First-principles data

- Au3AgCu2 [P4/mmm]: DFT (r2SCAN) mean atomic volume 15.5 A^3/atom
- CdPbP<sub>2</sub> [No. 122]: PET-MAD-S 1.6+D3(BJ) (machine-learned potential) mean atomic volume 26.6 A^3/atom
- LaPtAu3 [Imm2]: DFT (r2SCAN) mean atomic volume 21.1 A^3/atom
- VWMoPd [I4mm]: DFT (PBEsol) mean atomic volume 14.7 A^3/atom
- Nb<sub>3</sub>Te<sub>2</sub>Se<sub>4</sub> [No. 1]: DFT (LDA) mean atomic volume 22.2 A^3/atom
- SrCu<sub>2</sub>Se<sub>2</sub> [No. 164]: hybrid DFT (HSE06) mean atomic volume 21.4 A^3/atom
- TiNb<sub>5</sub>Co<sub>3</sub>Ni<sub>3</sub> [No. 44]: PET-OMat-S (machine-learned potential) mean atomic volume 14.2 A^3/atom
- Pb [I41/amd]: MS2 mean atomic volume 30.7 A^3/atom; vs experiment: Pb (Fm-3m): volume = 30.32 Å³/atom (diffraction)
- Zr<sub>2</sub>Co<sub>2</sub>Sn [No. 127]: r2SCAN+rVV10 mean atomic volume 16.6 A^3/atom
- Rb<sub>2</sub>K<sub>2</sub>Ag<sub>2</sub>AsP [No. 6]: hybrid DFT (HSE06) mean atomic volume 31.2 A^3/atom
- Ba3Ti2O7 [I4/mmm]: hybrid DFT (HSE06) mean atomic volume 14.1 A^3/atom
- Ba<sub>2</sub>NiPtO<sub>6</sub> [No. 156]: MACE-MPA-0 (machine-learned potential) (remark: doubtful) mean atomic volume 14.6 A^3/atom
- Tb2O3 [P-3m1]: DFT (r2SCAN) mean atomic volume 14.0 A^3/atom; vs experiment: Tb2O3 (C2/m): volume = 14.19 Å³/atom (diffraction)
- Sc<sub>5</sub>ZrRu<sub>6</sub> [No. 71]: PET-OMAD-S (machine-learned potential) mean atomic volume 16.0 A^3/atom
- Mn<sub>2</sub>Ru<sub>4</sub>SbAs [No. 123]: DFT (PBEsol) mean atomic volume 13.9 A^3/atom
- ordered Pt<sub>3</sub>Si<sub>0.5</sub>Ge<sub>0.5</sub> [No. 121]: PET-OMat-S (machine-learned potential) mean atomic volume 15.3 A^3/atom
- Li<sub>2</sub>CdSiSe<sub>3</sub>Te [No. 8]: DFT (PBEsol) mean atomic volume 24.9 A^3/atom
- ordered Rb<sub>0.25</sub>K<sub>0.75</sub>Cl<sub>2</sub> [No. 1]: DFT (PBEsol) mean atomic volume 32.2 A^3/atom
- Ti<sub>4</sub>C<sub>3</sub>As [No. 12]: GFN1-xTB (tight binding) mean atomic volume 10.8 A^3/atom
- Hf<sub>5</sub>Nb<sub>4</sub>C<sub>6</sub> [No. 1]: PET-OMAD-S (machine-learned potential) mean atomic volume 13.7 A^3/atom
- Sr<sub>2</sub>Ni<sub>4</sub>Mg<sub>5</sub>Zn [No. 65]: DFT (r2SCAN) mean atomic volume 19.8 A^3/atom
- La2Cu5Au [Amm2]: PET-OMat-S (machine-learned potential) mean atomic volume 19.7 A^3/atom
- MoSi<sub>3</sub>C<sub>4</sub> [No. 42]: GAM mean atomic volume 11.2 A^3/atom
- BaS [No. 194]: hybrid DFT (HSE06) mean atomic volume 32.3 A^3/atom; vs experiment: BaS (Fm-3m): volume = 32.58 Å³/atom (diffraction)
- RuNiSi [No. 62]: hybrid DFT (HSE06) mean atomic volume 11.7 A^3/atom
- Sr<sub>2</sub>IrAuIn<sub>4</sub> [No. 38]: DFT (PBEsol) mean atomic volume 24.2 A^3/atom
- Ti3SnC [P4/mbm]: r2SCAN+SOC mean atomic volume 15.1 A^3/atom
- CdGeBr<sub>4</sub> [No. 12]: r2SCAN+rVV10 mean atomic volume 29.1 A^3/atom
- Li<sub>2</sub>MnBr<sub>2</sub>Cl<sub>2</sub> [No. 25]: hybrid DFT (HSE06) mean atomic volume 22.1 A^3/atom
- Bi<sub>2</sub>TeSe<sub>2</sub> [No. 8]: GFN1-xTB (tight binding) mean atomic volume 27.1 A^3/atom; vs experiment: Bi2TeSe2 (R-3m): volume = 29.43 Å³/atom (diffraction)
- Mg<sub>4</sub>La<sub>4</sub>BiSb<sub>3</sub>O<sub>2</sub> [No. 38]: DFT (PBEsol) mean atomic volume 23.1 A^3/atom
- SnGe3Se3Te [Amm2]: BEEF-vdW mean atomic volume 26.9 A^3/atom